crystal	symmetry	case	functional	remark	result	measured
NaTiNBr	R3m	-1.5% biaxial strain in the (0001) plane	optB86b-vdW	-	density of states within about 0.2 eV of the Fermi energy 0.364 states/eV per atom; average Fermi velocity 1.665 10⁵ m/s; spin polarization near the Fermi level 25.99 %; largest local spin magnetic moment μ_spin 0.742 μB; strain energy 5.020 meV per atom; mean biaxial stress (tension positive) -3.201 GPa	-
GaAs (gallium arsenide)	P6₃/mmc, No. 194	-	LDA	-	average Fermi velocity 3.754 10⁵ m/s	-
PdCo₂NiO₄	P2/m, No. 10	-	PBE	-	cell volume per atom 10.1 Å3/atom	-
ordered W₀.₅Mo₀.₅SeTe	P-6m2, No. 187	ε_biax = +0.75% in the (0001) plane	r2SCAN+D3(BJ)	-	reciprocal of the direction-averaged inverse hole effective mass 0.601 m_0; strain energy 1.421 meV per atom; mean biaxial stress (tension positive) 1.405 GPa	-
SrGaSnH	P3m1, No. 156	-	r2SCAN	-	lowest optical-branch frequency at the BZ center (negative for an imaginary mode) 102.7 cm-1	-
Gd₂Au₂GaAs	P-6m2, No. 187	-	r2SCAN	doubtful: it includes the strain energy of another functional's geometry	ΔE_f -0.88 eV/atom	-
Sc₃GaO₆	R3, No. 146	-	optB88-vdW	-	computed E_gap 4.36 eV	-
ordered Cd₀.₅Zn₀.₅S₀.₅Se₀.₅	P3m1, No. 156	-	LDA	-	reciprocal of the direction-averaged inverse hole effective mass 0.251 m_0	-
W2MoN3	P-6m2	-1% biaxial strain in the (0001) plane	PET-MAD-S 1.6 (machine-learned potential)	without LO-TO splitting	top zone-centre optical mode 482 cm-1	-
In2NSb	Pmn21	-	r2SCAN	-	computed E_gap 0.00 eV	-
Zr₄Nb₂CN₅	Pm, No. 6	ε_biax = -1% in the (100) plane	PBEsol	-	first-shell Nb bond distance (max.) 2.311 angstrom; strain component in the direction normal to (100) 0.831 %	-
Cd₂AsCl	R-3m, No. 166	-	MACE-MPA-0 (machine-learned potential)	-	lowest optical-branch frequency at the BZ center (negative for an imaginary mode) -64.09 cm-1	-
RuNi	R-3m	+1.6% biaxial strain in the (0001) plane, other dimensions held	SCAN	-	density of states within about 0.2 eV of the Fermi energy 1.107 states/eV per atom; average Fermi velocity 4.346 10⁵ m/s	-
Ru₂TaSn	Fm-3m, No. 225	-	r2SCAN	-	computed E_gap 0.00 eV	-
cubic lanthanum aluminate	Pm-3m, No. 221	9 GPa	LDA	-	cell volume per atom 10.1 Å3/atom	LaAlO3 (Pm-3m) at ambient pressure: volume = 11.08 Å³/atom (diffraction)
InTe	C2/m	-	PBE0@PBE	doubtful: the step to a band edge, which was taken from another method's bands, may not hold here	computed direct band gap 1.139 eV	InTe (tetragonal TlSe-type, I4/mcm): band gap = 0.4 eV (77 K, scanning tunnelling spectroscopy)
CoSb₆Se₂	P-62m, No. 189	-	r2SCAN	-	ΔE_f 0.28 eV/atom	-
ferroelectric LiNbO3	R3c	-	SevenNet-0+D3(BJ) (machine-learned potential)	-	C44 45.98 GPa; Voigt-Reuss-Hill Poisson ratio ν_VRH 0.291; polycrystalline P-wave velocity 6.125 km s⁻¹; polycrystalline shear wave velocity 3.325 km s⁻¹; elastic Debye temperature θ_D 500.3 K	C44 = 60 GPa (single crystal), Poisson's ratio = 0.25, longitudinal speed of sound = 6.57 km/s (acoustic velocity for backward Brillouin scattering), transverse speed of sound = 3600 m/s (single crystal, quasi-shear wave, about 5 deg from Z axis in Y-Z plane), Debye temperature = 560 K (hexagonal, single crystal)
Mo (molybdenum)	Im-3m, No. 229	-	PBE	-	C44 101.1 GPa	C44 = 110 GPa (bcc, single crystal, 298 K)
L12 TiZn3	Pm-3m	-	PBE	-	cell volume per atom 15.0 Å3/atom	volume = 15.20 Å³/atom (diffraction)
AlBN2	R3m	-	HSE06@PBE	-	computed E_gap 4.47 eV	-
Ba₂OI₂	Ibam, No. 72	-	LDA	-	cell parameter a 7.241 angstrom; cell length b 13.72 angstrom; unit-cell edge length c 6.651 angstrom; mass density 5.471 g/cm^3; average nearest-neighbor distance 2.881 angstrom	a = 7.492, b = 13.909, c = 6.747 Å (re-indexed published powder X-ray pattern, on the paper's own axes)
ordered Al₀.₂₅Sc₀.₅Ga₀.₂₅N	C2/m, No. 12	-	PBEsol	doubtful	conduction-band effective mass 0.43 m_0	-
Zr₃SiO₈	P-43m, No. 215	-	rigid-ion Morse (force field)	-	cell volume per atom 10.8 Å3/atom	-
SrPbTi2O6	P4/mmm	-0.75% biaxial strain in the (001) plane	r2SCAN	-	strain energy 1.693 meV per atom; mean biaxial stress (tension positive) -2.873 GPa	-
RuNiAl₂	P4/mmm, No. 123	6 GPa	PBE	-	density of states within about 0.2 eV of the Fermi energy 0.350 states/eV per atom	-
Li2TaNbO6	C2/m	+2.4% uniaxial strain along [100], other dimensions held	HSE06@PBE	-	computed direct band gap 5.758 eV	-
SnCuO₂	P4/nmm, No. 129	-	LDA	-	density of states within about 0.2 eV of the Fermi energy 0.364 states/eV per atom	-
orthorhombic nickel germanide	Pnma, No. 62	-	LDA	-	density of states within about 0.2 eV of the Fermi energy 0.288 states/eV per atom	-
Na₂SiO₃ (sodium metasilicate)	Cmc2₁, No. 36	ε_biax = +1% in the (010) plane	PBEsol	-	cell parameter a 10.65 angstrom; cell length b 6.048 angstrom; unit-cell edge length c 4.868 angstrom; mass density 2.585 g/cm^3; average nearest-neighbor distance 1.854 angstrom; smallest first-neighbour distance of oxygen 1.613 angstrom	Na2SiO3 (Cmc21): a = 10.43, b = 6.02, c = 4.81 Å (diffraction, on the paper's own axes); unstrained Na2SiO3 (Cmc21): density = 2.61 g/cm³ (298 K)
ScIn₂AlO₆	R3, No. 146	-	LDA	doubtful	reciprocal of the direction-averaged inverse hole effective mass 2.198 m_0	-
ordered Hf₀.₂₅Zr₀.₂₅Ti₀.₅Se₂	Pmm2, No. 25	[100], [010] shear strain component = +1.8%	GFN1-xTB (tight binding)	doubtful: it relaxed to a cell whose proportions differ from the given one's by over 8%	strain energy 0.537 meV per atom; shearing stress 0.398 GPa	-